Calculated properties

Task: estimate the DFT-PBEsol result for Sn3Mo2Ge (space group Fmm2, #42).
Answer: θD from elastic constants 381.1 K

Q: What does DFT-r2SCAN give for ScLuB2O6 (space group R-3, #148) (-1% strain applied along the [0001] axis) (remark: without LO-TO splitting)?
A: The maximum zone-center phonon frequency (no LO-TO splitting) is 1243 cm^-1.

Q: What does DFT-HSE06 give for Pb5Se3Te2 (space group Immm, #71)?
A: The calculated minimum direct band gap is 0.802 eV.

Task: estimate the DFT-HSE06 result for CuTiHf (space group P4/mmm, #123) (remark: without LO-TO splitting).
Answer: maximum zone-center phonon frequency (no LO-TO splitting) 260 cm^-1

Task: estimate the rVV10 result for gallium germanium telluride (space group C2/m, #12) (ε = +2.25% along [100], all other strain components zero) (remark: doubtful: it relaxed to a cell whose proportions differ from the given one's by over 8%).
Answer: lowest optical-branch frequency at the BZ center (negative for an imaginary mode) 37.23 cm^-1

Task: estimate the rVV10+SOC result for AlGa3P2Sb2 (space group Cmm2, #35) (+1.5% strain applied along the [001] axis).
Answer: lowest optical-branch frequency at the BZ center (negative for an imaginary mode) 63.43 cm^-1

Q: What does HSE12s give for Hf4Mg2CN (space group P-3m1, #164) (in the unit cell of Mg2Ti4CN)?
A: The calculated band gap is 0.00 eV.

Q: What does AM05 give for AlNi6Zr (space group P4/mmm, #123)?
A: The volume per atom is 11.7 Å3/atom.

Q: What does DFT-r2SCAN give for InHgCsCl6 (space group P312, #149)?
A: The lattice parameter a is 6.782 Å, the unit cell dimension c is 7.827 Å, the crystallographic density Dx is 3.520 g/cm³ and the avg. NN distance rNN is 2.661 Å.

Task: estimate the PET-OMAD-S (machine-learned potential) result for SnMg3S4 (space group P4/mmm, #123).
Answer: formation energy per atom -1.17 eV atom⁻¹

Q: What does CAM-B3LYP give for β-beryllium monoxide ((110) biaxial strain, ε = -1%)?
A: The calculated band gap is 12.74 eV.
Experimentally, unstrained BeO (P63mc) has a band gap of 10.6 eV.

Q: What does DFT-r2SCAN give for Pt3SnGe2 (space group P6/mmm, #191)?
A: The lowest optical-branch frequency at the BZ center (negative for an imaginary mode) is -31.55 cm^-1.

Q: What does r2SCAN-L give for InScSe2 (space group P6_3/mmc, #194) ((0001) biaxial strain, ε = -2%)?
A: The energy difference ΔE with respect to the unstrained lattice is 5.764 meV per atom and the average of the two in-plane principal stresses (tension taken as positive) is -1.886 GPa.

Task: estimate the AM05 result for HfPtSi (space group F-43m) (at 5 GPa).
Answer: calculated minimum direct band gap 2.176 eV

Q: What does PET-OMAD-S (machine-learned potential) give for RuLu (space group Pm-3m, #221)?
A: The volume per atom is 17.8 Å3/atom.
Measurements on it find a volume of 18.45 Å³/atom (diffraction).

Q: What does SCAN give for NiRuSr (space group Imma, #74)?
A: The electronic DOS in a window of about ±0.2 eV centered on the Fermi energy is 0.891 states/eV per atom.